Compound & Space group & System & Method & Remark & Result & experiment \\
\hline
cubic Rb$_{2}$MnCl$_{6}$ & Fm$\bar{3}$m, #225 & - & r²SCAN & - & magnetic moment 0.00 μB/atom & - \\
(0001)-oriented hexagonal V$_{2}$AlB$_{6}$ surface & P6/mmm, #191 & - & r²SCAN & - & γ$_{surf}$ 1.44 J m-2 & - \\
Zn2NBr & Pna21 & - & r²SCAN & - & elastic shear modulus 24 GPa; modulus of elasticity in tension 63 GPa & - \\
SrCaGa4O8 & Imm2 & - & HSE & - & calculated E$_{g}$ 4.76 eV & - \\
tetragonal ordered CaTe$_{0.75}$S$_{0.25}$ & P$\bar{4}$m2, #115 & - & a fit to the RPA's screening (on r2SCAN's bands) & - & range-separation parameter μ 1.13 Å⁻¹ & - \\
MoTe2O7 & P21/c & - & r2SCAN+rVV10 & - & heat of formation -1.51 eV per atom & - \\
Ta4Nb4Re & C2/m & spin-orbit: if heavy & Ziman's formula (on r2SCAN's electron-phonon coupling, with PBEsol's spin-orbit correction) & - & relative increase in electron-phonon resistivity with temperature at 300 K in r²SCAN (spin-orbit correction included, if any) 0.361 % per K & - \\
chalcopyrite LiGaTe2 & I-42d & - & r2SCANh & - & calculated E$_{g}$ 2.60 eV & band gap 2.31 eV (chalcopyrite) \\
tetragonal Sr$_{2}$Al$_{7}$Ge & P4mm, #99 & - & r²SCAN & - & r2SCAN resistivity of a square wire of width 8 nm at 300 K, including any spin-orbit correction 32.4 μΩ cm; electron Drude lifetime τ$_{D}$ at T = 300 K from r2SCAN, with spin–orbit correction if any 8.5 fs; phonon contribution to the resistivity at 77 K from Ziman's formula with the r2SCAN functional and any spin-orbit coupling (SOC) correction 4.35 μΩ cm; r²SCAN intraband plasma frequency with spin-orbit coupling correction, if any 4.67 eV; relative increase in electron-phonon resistivity with temperature at 300 K in r²SCAN (spin-orbit correction included, if any) 0.366 % per K; resistivity along the most resistive direction divided by that along the least resistive (r²SCAN, any spin-orbit correction included) 6.24 & - \\
orthorhombic Sr$_{2}$FeO$_{3}$ & Immm, #71 & - & r²SCAN & - & magnetic moment 0.00 μB/atom & - \\
CrB-type tantalum monoboride & - & - & r2SCAN, for the best-conducting or the mean polarisation & above a zero of ε1 at 2.73 eV that is too damped to count & energy ħω_pl of the lowest plasma resonance (highest-conductivity or mean polarisation) 23.40 eV & - \\
VPt3 & Pm-3m & - & r²SCAN & - & density ρ 17.83 g/cm³; energy above the lowest-energy combination of other phases -22 meV per atom; cohesive energy (E$_{coh}$) 5.95 eV per atom; Fermi-level density of states 0.95 per eV per atom & - \\
tetragonal Hf$_{5}$CrSb$_{2}$ & I4/mcm, #140 & - & r²SCAN & - & heat of formation -0.40 eV per atom & - \\
LaMoO4 & C2/c & - & HSE & - & calculated minimum direct energy gap 1.42 eV; calculated E$_{gap}$ with SO coupling 1.41 eV; density ρ 6.05 g/cm³; energy above the lowest-energy combination of other phases 19 meV per atom & - \\
rhombohedral ordered Cd$_{0.8}$Zn$_{0.2}$Te & R3m, #160 & - & r²SCAN & - & density ρ 5.64 g/cm³; energy above the lowest-energy combination of other phases 14 meV per atom; cohesive energy (E$_{coh}$) 2.26 eV per atom & - \\
trigonal Ni$_{9}$In$_{3}$H$_{2}$ & P$\bar{3}$m1, #164 & - & r²SCAN & the magnetic order is undecided & largest local moment 0.14 μB; magnetization 0.06 T; magnitude of the spin polarization at the Fermi level 63 %; magnetic energy difference ΔE = E$_{other}$ − E$_{FM}$ (lowest-energy other order) 2 meV per magnetic atom & - \\
monoclinic Bi$_{3}$Se$_{2}$S$_{2}$ & C2/m, #12 & - & r2SCAN+rVV10, from the Fermi surface & - & mean free-carrier plasma frequency ω$_{pl}$ 3.02 eV & - \\
orthorhombic YCrGeO$_{5}$ & Pbam, #55 & - & r2SCAN+U & - & density ρ 5.52 g/cm³; energy above the lowest-energy combination of other phases -8 meV per atom & - \\
cubic Co$_{2}$FeGa & Fm$\bar{3}$m, #225 & - & r2SCAN, at 300 K with vibrations & - & r2SCAN volume at 300 K including vibrational effects 11.53 Å³/atom & volume 11.80 Å³/atom (diffraction) \\
CaF2-type nickel disilicide & - & - & r²SCAN & - & mean atomic volume 13.0 Å³/atom & volume 13.17 Å³/atom (diffraction) \\
cubic Ta$_{4}$Co$_{2}$N & Fd$\bar{3}$m, #227 & - & r2SCAN, with independent particles & - & optical constant k of the film at 193 nm 2.34; n$_{film}$(193 nm) 1.75; film thickness required to reach an optical density of 3 at 193 nm 46 nm & - \\
tetragonal ordered Hg$_{0.8}$Cd$_{0.2}$Se & I$\bar{4}$m2, #119 & - & HSE & without spin-orbit coupling & calculated E$_{g}$ 0.12 eV & - \\
rhombohedral Sc$_{5}$GeTe$_{4}$ & R$\bar{3}$m, #166 & - & r²SCAN & - & heat of formation -1.29 eV per atom & - \\
Co2VAl & Fm-3m & - & r2SCAN, from the optical spectrum & - & plasma frequency ω$_{p}$ of the free electrons 2.75 eV & - \\
ZrWO4 & I41/amd & - & Boltzmann equation in r2SCAN+U & - & off-diagonal share of the phonon thermal conductivity at 300 K in an r2SCAN+U BTE calculation 7.70 %; average phonon linewidth-to-frequency ratio at 300 K from the Boltzmann transport equation with r2SCAN+U 2.43 % & - \\
rhombohedral Rb$_{3}$CuSe$_{2}$ & R$\bar{3}$c, #167 & - & r2SCAN+rVV10 & - & magnetic moment 0.00 μB/atom & - \\
changchengite (BiIrS) & - & - & r²SCAN & - & incompressibility 137 GPa & - \\
monoclinic manganese metasilicate & C2/c, #15 & - & r2SCAN+U with the gap of HSE06, with independent particles & - & optical constant k of the film at 248 nm 0.01; n$_{film}$(248 nm) 1.86 & - \\
orthorhombic silicon monosulfide & Cmc2$_{1}$, #36 & - & Boltzmann equation in r2SCAN+D4 & - & proportion of κ$_{L}$ due to wave-like phonon tunnelling at 300 K (Boltzmann equation, r2SCAN) 1.14 %; average κ$_{lat}$ (r2SCAN+vdW, 300 K) 10.4 W/(m K); average phonon linewidth-to-frequency ratio at 300 K from the Boltzmann transport equation with r2SCAN 2.48 %; lowest directional κ$_{L}$ at 300 K (r2SCAN, phonon BTE) 0.88 W/(m K); max-to-min anisotropy ratio of the phonon thermal conductivity at 300 K from r²SCAN BTE calculations 18.33 & - \\
hexagonal Ba$_{4}$Zn$_{3}$Ga$_{5}$ & P$\bar{6}$m2, #187 & - & r²SCAN & - & incompressibility 39 GPa & - \\
rhombohedral Hf$_{5}$Ga$_{2}$C$_{3}$ & R$\bar{3}$m, #166 & - & the bands' velocities (r2SCAN, with PBEsol's spin-orbit correction) & - & r2SCAN plasma frequency 3.91 eV & - \\
Mg2SCl2 & P-3m1 & - & r²SCAN & - & magnetic moment 0.00 μB/atom & - \\